Computed values

crystal & space group & case & method & remark & result & expt. \\
\hline
Mg$_{4}$CdV$_{3}$F$_{16}$ (1 0 1) & Imm2, orthorhombic & - & r2SCAN+U & may be polar & surface energy 0.80 J/m^2 & - \\
Ca$_{3}$Sn$_{2}$GeTe$_{6}$ (0001) & P-3m1, trigonal & - & r2SCAN+rVV10 & - & surface energy 0.41 J/m^2 & - \\
CsSc$_{5}$Zr$_{2}$Te$_{12}$ & C2/m, monoclinic & - & r2SCAN+rVV10 & - & ΔE$_{f}$ -1.33 eV atom⁻¹ & - \\
BeGaVO4 & Pnma & - & DFT-HSE06 & - & calculated E$_{g}$ 2.75 eV & - \\
ZnInGeAs$_{3}$ (0 1 0) & Cm, monoclinic & - & r2SCAN+rVV10 & - & surface energy 0.74 J/m^2 & - \\
SrCa3P2I2 & R-3m & - & DFT-r2SCAN & - & theoretical density 3.48 g/cm^3; energy above the convex hull of competing phases 13 meV/atom; atomization energy per atom 3.80 eV atom⁻¹ & - \\
Mg$_{6}$Ni$_{16}$As$_{7}$ & Fm-3m, cubic & - & DFT-r2SCAN & - & magnetic moment per atom 0.00 μB per atom & - \\
Cd(OH)F & P2$_{1}$2$_{1}$2$_{1}$, orthorhombic & - & r2SCAN+rVV10 & - & theoretical density 5.45 g/cm^3; energy above the convex hull of competing phases -33 meV/atom; atomization energy per atom 3.58 eV atom⁻¹ & - \\
ZnIn$_{10}$Al$_{8}$SiP$_{20}$ (1 1 0) & P1, triclinic & - & r2SCAN+rVV10 & may be polar & surface energy 1.22 J/m^2 & - \\
Zr$_{19}$O$_{4}$N$_{17}$ & R3m, rhombohedral & - & DFT-r2SCAN & - & calculated E$_{g}$ 0.00 eV & - \\
Zr$_{2}$V$_{2}$C$_{3}$ & C2/m, monoclinic & - & DFT-r2SCAN & - & bulk modulus K 207 GPa & - \\
KLuTe$_{2}$ (0001) & R-3m, rhombohedral & - & DFT-r2SCAN & - & surface energy 0.44 J/m^2 & - \\
Al$_{28}$SnC$_{20}$ & R-3, rhombohedral & - & DFT-r2SCAN & - & theoretical density 3.16 g/cm^3; atomization energy per atom 5.37 eV atom⁻¹ & - \\
LuZn(PO$_{4}$)(SO$_{4}$) & I-4m2, tetragonal & - & DFT-HSE06 & - & calculated E$_{g}$ 6.01 eV & - \\
Sr$_{5}$La$_{3}$Ru$_{4}$Ta$_{4}$O$_{24}$ & P1, triclinic & - & DFT-r2SCAN & - & bulk modulus K 182 GPa & - \\
Mn$_{2}$GeO$_{6}$ & P4$_{2}$/mnm, tetragonal & - & r2SCAN+U & - & bulk modulus K 249 GPa & - \\
InAlSb2 & P-4m2 & - & DFT-HSE06 & - & calculated smallest direct gap 1.27 eV; calculated band gap including spin-orbit coupling 1.03 eV & - \\
Co$_{3}$Ir & P6$_{3}$/mmc, hexagonal & - & DFT-r2SCAN & - & ΔE$_{f}$ 0.02 eV atom⁻¹ & - \\
SnSe$_{2}$ & Fdd2, orthorhombic & - & r2SCAN+rVV10 & - & theoretical density 4.49 g/cm^3; energy above the convex hull of competing phases 84 meV/atom; atomization energy per atom 3.32 eV atom⁻¹ & SnSe2 (P-3m1): cohesive energy = 3.03 eV per atom (heats of formation); SnSe2 (trigonal, P-3m1): density = 6.01 g/cm³ \\
La32NTe23 & I-4 & (100) surface & r2SCAN+rVV10 & - & vacuum work function 3.18 eV & - \\
Al2Si34C35O & Amm2 & - & HSEsol & - & magnetic moment per atom 0.00 μB per atom & - \\
ZnTa$_{2}$O$_{6}$ & P-31m, trigonal & - & DFT-r2SCAN & - & average volume per atom 11.5 Å^3/atom & ZnTa2O6 (Pbcn): volume = 11.32 Å³/atom (diffraction) \\
Be$_{4}$Ga$_{3}$Ge$_{2}$As$_{3}$Te$_{4}$ & P222$_{1}$, orthorhombic & - & r2SCAN+rVV10 & - & average volume per atom 22.6 Å^3/atom & - \\
Cu$_{2}$Ga$_{3}$Al$_{3}$TeS$_{9}$ & P1, triclinic & - & derived from HSE06, and from the study of doping limits (r2SCAN, against HSE06's band edges) & - & energy difference between the n-type and p-type doping limits 0.83 eV & - \\
CsBeVO$_{4}$ (1 1 0) & F-43m, cubic & - & DFT-r2SCAN & - & surface energy 0.49 J/m^2 & - \\
UPt$_{6}$Ga & Cmmm, orthorhombic & - & DFT-r2SCAN & - & theoretical density 18.63 g/cm^3; atomization energy per atom 5.94 eV atom⁻¹; DOS(E$_{F}$) 0.501 per eV per atom & - \\
Os2Al2Si & P4/nmm & - & DFT-r2SCAN & - & average volume per atom 13.4 Å^3/atom & - \\
CrWO$_{6}$ & P2$_{1}$/c, monoclinic & - & r2SCAN+rVV10 & - & bulk modulus K 36 GPa & - \\
Ca$_{5}$La$_{5}$Ge$_{6}$ & Amm2, orthorhombic & - & DFT-r2SCAN & - & maximum local magnetic moment 0.06 Bohr magnetons; spontaneous magnetization 0.03 T; Fermi-level spin polarization magnitude 87 % & - \\
Nd3Y4Pt3 & P63mc & - & DFT-r2SCAN & - & bulk modulus K 58 GPa & - \\
CsHfZrTi$_{4}$GaSi$_{9}$Te$_{2}$ & Pmm2, orthorhombic & - & r2SCAN+rVV10 & - & bulk modulus K 97 GPa & - \\
Rb$_{4}$Ta$_{5}$W$_{10}$N$_{20}$ (1 0 0) & Pmm2, orthorhombic & - & r2SCAN+rVV10 & - & surface energy 0.51 J/m^2 & - \\